Compound	Space group	System	Theory	Volume [Å³ per atom]	experimental value
Hf$_3$Zr$_5$N$_8$	P$\bar{6}$m2	P$\bar{6}$m2 ordered phase, 38% dissimilar pairs	LDA	11.4	-
W$_3$MoS$_8$	P$\bar{6}$m2	6 GPa	SevenNet-0+D3(BJ) (machine-learned potential)	16.2	-
BaSnTi$_2$O$_6$	Pmm2	-	PBEsol	12.6	-
LuInAl$_2$As$_4$	P4/mmm	-	r²SCAN	20.9	-
Ni	Fd-3m	-	LDA	10.5	Ni (Fm-3m): volume 10.94 Å³/atom (293 K, diffraction)
SrZn$_2$Ge$_2$	I4/mmm	+1% biaxial strain parallel to (001)	SevenNet-0 (machine-learned potential)	21.2	-
GeSi$_2$N$_4$	Pm	1.5 GPa	PBEsol	11.0	-
ZrNbN$_2$	P4/mmm	+0.75% uniaxial deformation along [100]	PET-MAD-S 1.6 (machine-learned potential)	11.5	-
Na$_5$LiS$_6$	Amm2	-	r²SCAN	21.5	-
PbSrTi$_2$O$_6$	P4mm	-	r²SCAN	12.1	-
La$_4$O$_3$S$_3$	P2/m	4.5 GPa	PBEsol	20.0	-
SnGe3Se2Te2	Pm	-1% biaxial strain in the (001) plane	rev-vdW-DF2	26.2	-
K$_3$Ag$_3$Bi$_2$	P$\bar{6}$m2	-	PBEsol	30.4	-
Sc$_2$In$_2$AlGaN$_6$	Pm	-	PBE	11.3	-
γ-lithium arsenate	Pnma	-	MACE-MPA-0+D3(BJ) (machine-learned potential)	10.9	-
SnSi$_5$	P3m1	3 GPa	GFN1-xTB (tight binding)	22.6	-
CdZnSSe	P3m1	-2% biaxial strain in the (0001) plane	Stillinger-Weber (force field)	22.8	-
AgSnF$_6$	P$\bar{1}$	-	PBE	16.4	volume 14.73 Å³/atom (diffraction)
La$_3$VIn$_4$	Cmcm	-	PBE	28.9	-
W3Nb	Cmmm	-	PBEsol	16.1	-
CsLuZr$_2$O$_6$	Amm2	1.5 GPa	PBEsol	14.3	-
cubic K2TeCl6	Fm-3m	at 2 GPa	r²SCAN	26.6	K2TeCl6 (Fm-3m) at ambient pressure: volume 28.96 Å³/atom (diffraction)
B2NAs	P-4m2	-1% uniaxial strain along [001]	GFN1-xTB (tight binding)	9.5	-
spinel cadmium chromium sulfide	Fd$\bar{3}$m	-	LDA+U	18.5	volume 19.05 Å³/atom (diffraction)